First-principles data

Tl2NbBr6 (C2/m, no. 12) by PBEsol → atomic volume 30 Å3/atom
WGaP (C2, no. 5) by MACE-MPA-0 (machine-learned potential) (remark: without LO-TO splitting) → highest-frequency Γ mode without LO–TO splitting 316 1/cm
ordered CrCo2Sn0.75Si0.25 (R-3m, no. 166) by SevenNet-l3i5 (machine-learned potential) (remark: without LO-TO splitting) → highest-frequency Γ mode without LO–TO splitting 343 1/cm
MnPd4Cu3Ni (Fmm2, no. 42), at p = 6 GPa by MACE-MPA-0 (machine-learned potential) → atomic volume 13 Å3/atom
LaNiAl (P-62m), +0.8% biaxial strain in the (0001) plane by PBEsol → atomic volume 19 Å3/atom
Rh2Pd3 (R-3m, no. 166), at p = 8 GPa by rSCAN → DOS near EF (about ±0.2 eV) 1.627 states/eV per atom
HfVRuNi (P4mm, no. 99), fixed HfTiRuNi cell by LDA → magnetic moment 0.0 μB per atom
ZnNi2Br6 (P-31m, no. 162), fixed CdNi2Br6 cell by SCAN (remark: doubtful) → effective mass of electrons 1.95 m0
ordered In0.2Al0.4Ga0.4P0.6As0.4 (Cm, no. 8) by HSE06 → calculated minimum direct energy gap 2.268 eV
PdPt4 (C2/m, no. 12), under uniaxial strain of -1% in the [010] direction by EAM (force field) → strain-induced change in total energy 0.963 meV atom⁻¹, uniaxial stress σ (positive in tension) -2.072 GPa
BaCu2Ga (R-3m, no. 166) by optB86b-vdW → ΔEf -0.2 eV atom⁻¹
InB3N4 (Amm2, no. 38) by HSE06 → calculated minimum direct energy gap 2.133 eV, reciprocal of the direction-averaged inverse hole effective mass 0.753 m0
K3MnCl5 (I4/mcm, no. 140) by HSE06 → magnetic moment 0.6 μB per atom
PbTi2SnO6 (Amm2, no. 38) by PBEsol → reciprocal of the direction-averaged inverse hole effective mass 0.511 m0
GdNaS2 (R-3m) by MS1 → calculated Eg 2.3 eV [experimental value: GdNaS2 (R-3m): band gap 3.76 eV (doped, band edge in photoluminescence excitation)]
chalcopyrite CuBSe2 by r2SCAN → atomic volume 17 Å3/atom